{"formula": "ZrS2I2", "sg": "C2/m", "case": "sheet, 2 layers", "xc": "r2SCAN+D3(BJ)", "calculated band gap Eg [eV]": 1.68}
{"formula": "Mn2FeAl", "sg": "Fm-3m", "xc": "vdW-DF-cx", "remark": "not the ground state", "calculated band gap Eg [eV]": 0.00}
{"formula": "PtNi2Si3", "sg": "R3m", "case": "(11-20) surface, 3.7 Å film", "xc": "DFT (r2SCAN)", "calculated band gap Eg [eV]": 0.00}
{"formula": "CuCNSe", "sg": "R3m", "xc": "GW (G0W0@PBEsol)", "calculated band gap Eg [eV]": 2.75}
{"formula": "Li2Ga2S2TeSe", "sg": "P1", "xc": "hybrid DFT (HSE06)", "calculated band gap Eg [eV]": 3.26}
{"formula": "Pt4Pd5Zn4", "case": "(110) film, ca. 14 Å thick, in the ordered crystal's own setting, outermost Pt sites occupied by Ir", "xc": "HISS", "calculated band gap Eg [eV]": 0.00}
{"formula": "TaV5Ni2", "sg": "P-4m2", "xc": "HSE12s", "calculated band gap Eg [eV]": 0.00}
{"formula": "EuTiO3Cl", "case": "(100) film, thickness ~9 Å, S replacing the outermost O atoms", "xc": "HSE12", "calculated band gap Eg [eV]": 2.60}
{"formula": "LaPt2Zn4", "sg": "P4_2/mnm", "xc": "DFT (r2SCAN)", "calculated band gap Eg [eV]": 0.00}
{"formula": "Hf2ZrSnO8", "sg": "P-42m", "xc": "hybrid DFT (HSE06)", "calculated band gap Eg [eV]": 5.73}
{"formula": "Hf2ZrV2Se10", "sg": "C2/m", "xc": "HSE06+D3(BJ)", "calculated band gap Eg [eV]": 0.00}
{"formula": "BaYZn2Ge2 (11-20)", "sg": "P-3m1", "case": "4.2-Å-thick slab", "xc": "hybrid DFT (HSE06)", "calculated band gap Eg [eV]": 0.00}
{"formula": "Cd2HgSe2Te", "sg": "P3m1", "case": "(11-20) surface, 4.4 Å film", "xc": "DFT (r2SCAN)", "calculated band gap Eg [eV]": 2.03}
{"formula": "Ni4Au3", "sg": "I4/mmm", "case": "(100) surface, 5.5 Å film", "xc": "BEEF-vdW", "calculated band gap Eg [eV]": 0.00}
{"formula": "RuCu6Ni2", "sg": "Immm", "xc": "hybrid DFT (HSE06)", "calculated band gap Eg [eV]": 0.00}
{"formula": "CdSnO3 (010)", "sg": "P2_1/m", "case": "6.5-Å-thick slab", "observed": "bulk CdSnO3 (Pnma): band gap = 3.0 eV (powder)", "xc": "SG4", "calculated band gap Eg [eV]": 1.09}
{"formula": "YSc4N5 (100)", "sg": "I4/m", "case": "10.8-Å-thick slab", "xc": "DFT (PBEsol)", "calculated band gap Eg [eV]": 0.22}
{"formula": "CuInSn (100)", "sg": "P4/nmm", "case": "4.5-Å-thick slab", "xc": "DFT (r2SCAN)", "calculated band gap Eg [eV]": 0.00}
{"formula": "PbCd2STe2 (11-20)", "sg": "P3m1", "case": "9.3-Å-thick slab", "xc": "sX-LDA", "calculated band gap Eg [eV]": 1.99}
{"formula": "SrPbTi6O14", "sg": "Pm", "xc": "hybrid DFT (HSE06)", "calculated band gap Eg [eV]": 3.07}
{"formula": "Ba2HfOS3", "sg": "Immm", "xc": "HSEsol", "calculated band gap Eg [eV]": 2.51}
{"formula": "La2YIn3Te6", "sg": "C2/m", "case": "(010) surface, 13.3 Å film", "xc": "DFT (PBEsol)", "calculated band gap Eg [eV]": 0.37}
{"formula": "YSc3AlN5", "sg": "Imm2", "xc": "mBJ", "calculated band gap Eg [eV]": 1.23}
{"formula": "Te2O3Cl2", "sg": "P-1", "xc": "r2SCAN+D3(BJ)", "calculated band gap Eg [eV]": 3.02}